Computed values

Within GGA-PBEsol, Y2PdSn in Amm2, #38 (remark: without LO-TO splitting) is found to have a top optical phonon of 190 cm⁻¹.

Within r²SCAN, Y2S3 in R-3 is found to have a static permittivity of 13.6.

Within HSEsol, TiMoPtNi in Pmmm, #47 is found to have a computed band gap of 0.00 eV.

Within GGA-PBEsol, antiperovskite Ca3SnO in Pm-3m, #221 ((111) in-plane biaxial strain of -0.75%) is found to have a volume of 21.5 Å³ per atom. Measurements on unstrained Ca3SnO (Pm-3m) find a volume of 22.59 Å³/atom (diffraction).

Within r²SCANh, Sr4MgCdP2As2 in Pm is found to have a computed smallest direct gap of 1.764 eV.

LuTi2Mn3 in P4/mmm was studied in MACE-MPA-0 (machine-learned potential), where its energy of formation equals -0.07 eV per atom.

Ca2MgVO4 in Cmmm, #65 was studied in r²SCAN-L (remark: not the ground state), where its net moment equals 0.38 μB per atom.

LuVO4 in Cmcm, #63 was studied in r²SCAN, where its density equals 5.614 g/cm³, its mean distance to the nearest neighbour equals 1.785 Å, its lattice constant a equals 5.764 Å, its lattice constant b equals 8.594 Å, its lattice constant c equals 6.925 Å and its mean distance from the Lu site to its 6 nearest neighbours equals 2.225 Å. As measured, LuVO4 (zircon-type, I41/amd) has a density of 6.266 g/cm³ (single crystal, 296 K, X-ray density, single-crystal X-ray diffraction).

Within DFT-LDA, AgInSe2 in Pmn21 (remark: doubtful: it includes the strain energy of another functional's geometry) is found to have an energy of formation of -0.27 eV per atom. As measured, AgInSe2 (I-42d) has a formation enthalpy of -241.8 kJ/mol.

Within PBEsol+DMFT, RuPt in P4/nmm is found to have a largest lasting moment of a d shell in the paramagnet of 0.131 μB, a largest instantaneous moment of a d shell of 1.589 μB and a mass enhancement of the quasiparticles of 1.124.

Within HSE, ZrTaW2Ge2 in P4mm, #99 (constrained to the ZrTaV2Ge2 lattice) is found to have a density of states within about 0.2 eV of the Fermi level of 0.401 states/eV per atom.

Within HSE, TaPd6Al in P4/mmm, #123 is found to have an energy of formation of -0.75 eV per atom.

BaRhSbO6 in P312, #149 was studied in SevenNet-0+D3(BJ) (machine-learned potential), where its energy of formation equals -1.58 eV per atom.

CuCd2InSe4 in Cm (+2% biaxial strain in the (010) plane) was studied in SevenNet-0 (machine-learned potential) (remark: without LO-TO splitting), where its top optical phonon equals 180 cm⁻¹.

Within HSE, delafossite PdCoO2 (ε_[1-100] = +1.5%, uniaxial) is found to have a computed band gap of 0.00 eV. In experiments on unstrained PdCoO2 (delafossite, R-3m), the band gap is 0 eV (metallic, no gap).

FePtNi2N in P4/mmm, #123 was studied in M06-SX (remark: not the ground state), where its largest spin moment on one atom equals 3.621 μB.

Within LDA (VWN), TiAg in P4/mmm, #123 is found to have a density of states within about 0.4 eV of the Fermi level of 1.243 states/eV per atom.

Within GGA-PBEsol, Ba2CaCl6 in P-62m is found to have an elastic Debye temperature of 247.6 K.

SnSi7 in R3, #146 was studied in r²SCAN, where its volume equals 19.7 Å³ per atom.

Y3PdHg2 in P-3m1 was studied in HSE, where its energy of formation equals -0.75 eV per atom.

Within HSE, HfNi2Si2 in I4/mmm, #139 (at a pressure of 10 GPa) (remark: without LO-TO splitting) is found to have a top optical phonon of 548 cm⁻¹.

Within AM05, Au4Pb4Bi3Sb in P-43m (remark: doubtful) is found to have a density of states within about 0.4 eV of the Fermi level of 0.357 states/eV per atom.

Within LDA+SOC, FePdPt2 in P4/mmm (+1.5% uniaxial strain along [110]) is found to have a computed band gap of 0.00 eV.

Within TASK, ZrS2 in R-3m, #166 (at a pressure of 1 GPa) is found to have a computed smallest direct gap of 2.175 eV.

Within HSE, K6S2Se in I4/mmm, #139 is found to have a computed smallest direct gap of 3.253 eV.

CrNi5 in P-62m, #189 was studied in r²SCAN, where its net moment equals 0.92 μB per atom.

NbIn in P2_1/m, #11 was studied in r²SCAN, where its volume equals 19.6 Å³ per atom.

TaMoRu3Ag3 in P-6m2 was studied in OFR2, where its density of states within about 0.2 eV of the Fermi level equals 0.818 states/eV per atom.

SrCaAu2P2 in P-3m1, #164 (constrained to the SrCaAg2P2 lattice) was studied in M05-2X, where its computed band gap equals 2.00 eV.

Pt6AuMn in Fm-3m was studied in PET-OMat-S (machine-learned potential) (remark: not the ground state), where its shear modulus (Hill average) equals 45.79 GPa, its Young's modulus (Hill average) equals 126.6 GPa, its elastic constant C11 equals 213.0 GPa, its elastic constant C12 equals 161.5 GPa, its elastic constant C44 equals 67.29 GPa and its Poisson's ratio (Hill average) equals 0.382.

Cu2AuAg6Sn3 in C2/m was studied in r²SCAN, where its bulk modulus equals 98 GPa.

Cs2Sr2PAs in P4mm, #99 was studied in PBEsol+D3(BJ), where its mean electron mass equals 0.24 electron masses.